Computed values

We ran HSE06 hybrid DFT on CaCu2Te2 (P-3m1) and found that its calculated smallest direct gap is 2.182 eV and its hole mass (harmonic mean over directions) is 0.264 m_e. When TlLaIn2Cl6 (R3) is calculated with B3PW91, the calculated smallest direct gap is 5.203 eV. We ran r2SCAN+D4 on C4H4I2 (P-1) and found that its calculated smallest direct gap is 3.139 eV. We ran HSE06 hybrid DFT on Ag2ZnSiO4 (I-4) and found that its calculated smallest direct gap is 2.524 eV and its median energy of the optical transitions is 10.21 eV. When C2H9N11O8 (C2/c) (at 2 GPa) is calculated with HSE06+D3(BJ), the calculated smallest direct gap is 4.613 eV and the hole mass (harmonic mean over directions) is 3.534 m_e. We ran DSH on lithium cobalt oxide (P63/mmc) and found that its calculated smallest direct gap is 5.694 eV. We ran PBEsol0 on C16H4Cl4N4 (P-1) and found that its calculated smallest direct gap is 2.989 eV. When SiAs2O7 (P63/m) is calculated with DD-RSH-CAM, the calculated smallest direct gap is 7.727 eV. When CsLaSTe (R3m) is calculated with r2SCAN meta-GGA, the calculated smallest direct gap is 2.411 eV. When HgB2C8N8 (P-3m1) (at 1 GPa) is calculated with B3PW91, the calculated smallest direct gap is 6.650 eV. We ran mBJ+SOC on cubic ScPb2TaO6 (Fm-3m) (at a pressure of 12 GPa) and found that its calculated smallest direct gap is 3.409 eV. When Sr3Mg2Ag2Bi4 (P-3m1) (+1.2% biaxial strain parallel to (0001)) is calculated with SCAN0, the calculated smallest direct gap is 0.500 eV. We ran HSE06 hybrid DFT on In4GaN5 (I-4m2) and found that its calculated smallest direct gap is 0.786 eV. When Ga0.2In0.8N (alloy, P63mc) is measured, the band gap is 0.98 eV (film, 10 K, photoluminescence). When CO2 (P42/mnm) (at 2 GPa) is calculated with PBEsol+D3, the calculated smallest direct gap is 6.939 eV. We ran HSE06 hybrid DFT on BiCN2F (Cmcm) and found that its calculated smallest direct gap is 2.407 eV. We ran r2SCANh on CaSiOSe2 (P212121) and found that its calculated smallest direct gap is 4.417 eV. We ran evGW0@r2SCAN on KHBr2 (I4/mcm) (+1.5% [001]/[100] shear strain) and found that its calculated smallest direct gap is 7.289 eV. When α-PbO2 (Pbcn) (-0.8% uniaxial strain along [001]) is calculated with HSE06 hybrid DFT, the calculated smallest direct gap is 0.236 eV. When Y2Si2O7 (Fd-3m) (-1% uniaxial strain along [110]) is calculated with HSE06 hybrid DFT, the calculated smallest direct gap is 6.788 eV. We ran HSE06 hybrid DFT on wurtzite mercury sulfide and found that its calculated smallest direct gap is 0.454 eV. In experiments on HgS (red HgS, P3121), the band gap is 2.1 eV. When LiInO2 (R-3m) is calculated with optPBE-vdW, the calculated smallest direct gap is 1.889 eV. We ran evGW@r2SCAN on InGa2TeSe2 (P3m1) and found that its calculated smallest direct gap is 1.240 eV. When chalcopyrite cadmium silicon arsenide (I-42d) (at a pressure of 4 GPa) is calculated with DFT (PBEsol), the calculated smallest direct gap is 0.937 eV. As measured, CdSiAs2 (chalcopyrite, I-42d) at ambient pressure has a band gap of 1.55 eV. When C4Cl6Ge2O4Ru (P21/c) (at a pressure of 1 GPa) is calculated with r2SCAN+rVV10, the calculated smallest direct gap is 3.596 eV. We ran DFT-LDA on Cs3NaTe4 (Immm) (-0.8% uniaxial strain along [001]) and found that its calculated smallest direct gap is 0.618 eV. We ran HSE06 hybrid DFT on K3NaAu2As2 (Pm) (at a pressure of 8 GPa) and found that its calculated smallest direct gap is 1.421 eV. We ran DD-r2SCANH on Zr3Si2GeN8 (Cm) (at a pressure of 10 GPa) and found that its calculated smallest direct gap is 1.674 eV. We ran r2SCAN+rVV10 on CaCd2O3 (Cmmm) (remark: doubtful: the gap is so narrow that the bands may be crossed or inverted) and found that its calculated smallest direct gap is 1.032 eV. When BeHgZnS3 (Imm2) is calculated with rSCAN, the calculated smallest direct gap is 1.707 eV. We ran HSE12 on Zn3SSe2 (P3m1) and found that its calculated smallest direct gap is 2.852 eV. We ran HSE06 hybrid DFT on AuAgS4 (P2/c) (biaxially strained by +3% in the (001) plane, cell otherwise fixed) and found that its calculated smallest direct gap is 1.636 eV and its mean in-plane stress, positive in tension is 2.015 GPa. We ran r2SCAN meta-GGA on RbZnCoH6 (P312) and found that its calculated smallest direct gap is 2.266 eV.